Simulation summary

When InAlP₂ [P-4m2, No. 115] is calculated with HSE06, the net magnetic moment is 0.00 μB per atom.
We ran r2SCAN+U on PrCrTeO6 [P-31c] and found that its volume is 13.2 Å³ per atom.
We ran first-order quasi-harmonic phonons in HSE06 (with r2SCAN's k-mesh correction) on Ag2MgGeSe4 [I-4] and found that its highest thermal expansion in any direction at 300 K by HSE06 is 14.9 10⁻⁶/K.
When MnFe₄B₂P [I4/mcm, No. 140] is calculated with r2SCAN, the formation energy is -0.32 eV per atom.
When Ca₂Si₅N₈ [Cc, No. 9] (temperature: 300, mass of: Ca, mass: 7.0) is calculated with Boltzmann equation in the hybrid HSE06, with Ca's mass set to 7, the mean lattice thermal conductivity at 300 K by the Boltzmann equation in HSE06, with one element's mass changed is 11.75 W/(m K), the lattice thermal conductivity in its best direction at 300 K by the Boltzmann equation in HSE06, with one element's mass changed is 14.06 W/(m K), the lattice thermal conductivity in its worst direction at 300 K by the Boltzmann equation in HSE06, with one element's mass changed is 9.94 W/(m K), the ratio of the best direction's lattice thermal conductivity to the worst's at 300 K by the Boltzmann equation in HSE06, with one element's mass changed is 1.41, the mean lattice thermal conductivity with one isotope of each element at 300 K by the Boltzmann equation in HSE06, with one element's mass changed is 11.78 W/(m K) and the mean width of the phonons, as a share of their frequency, at 300 K by the Boltzmann equation in HSE06, with one element's mass changed is 1.14 %.
When HgZn₃S₄ [Pmn2₁, No. 31] is calculated with r2SCAN, the lattice thermal conductivity along a at 300 K by the Boltzmann equation in r2SCAN is 4.58 W/(m K), the lattice thermal conductivity along b at 300 K by the Boltzmann equation in r2SCAN is 3.72 W/(m K), the lattice thermal conductivity along c at 300 K by the Boltzmann equation in r2SCAN is 4.45 W/(m K), the free path beyond which half of the heat is carried at 300 K by the Boltzmann equation in r2SCAN is 126.6 nm, the mean lattice thermal conductivity with one isotope of each element at 300 K by the Boltzmann equation in r2SCAN is 4.34 W/(m K) and the share of the heat-carrying phonons' scattering that is by four-phonon collisions at 300 K by the Boltzmann equation in r2SCAN is 20.4 %.
Experimentally, Sc5Si3 (P63/mcm) has a formation enthalpy of -719.1 kJ/mol (solute-solvent drop calorimetry at 1473 K). We ran r2SCAN on Sc5Si3 [P63/mcm] and found that its formation energy is -0.81 eV per atom.
Experimentally, HgSe (F-43m) has a formation enthalpy of -58.6 kJ/mol (sphalerite). When tiemannite (HgSe) is calculated with r2SCAN+rVV10, the formation energy is -0.23 eV per atom.
When Nb₂CuSi₂ [Immm, No. 71] is calculated with r2SCAN, the London penetration depth without defects in r2SCAN, with any correction for spin-orbit coupling is 54 nm, the coherence length without defects in r2SCAN, with any correction for spin-orbit coupling is 2099 nm, the product of λ and the phonons' mean square energy in r2SCAN, with any correction for spin-orbit coupling is 270 meV² and the logarithmic mean energy of the phonons that couple is 22.2 meV.
When TmTaO₄ [P2/c, No. 13] is calculated with HSE06 (remark: 4f levels left out), the theoretical least direct gap is 6.10 eV and the theoretical band gap with spin-orbit coupling is 5.65 eV.
When AlTi₃N₄ [Pm-3m, No. 221] is calculated with r2SCAN, the resistivity at 300 K of a square wire 8 nm wide in r2SCAN, with any correction for spin-orbit coupling is 28.3 μΩ cm, the Drude lifetime of the electrons at 300 K in r2SCAN, with any correction for spin-orbit coupling is 5.1 fs, the phonon-limited resistivity at 77 K by Ziman's formula in r2SCAN, with any correction for spin-orbit coupling is 1.99 μΩ cm, the plasma energy in r2SCAN, with any correction for spin-orbit coupling is 6.72 eV, the rise of the phonon-limited resistivity with temperature at 300 K is 0.417 % per K and the ratio of the highest to the lowest resistivity by direction in r2SCAN, with any correction for spin-orbit coupling is 1.00.
We ran r2SCAN on SrBi₃ [Pm-3m, No. 221] and found that its bulk modulus is 46 GPa.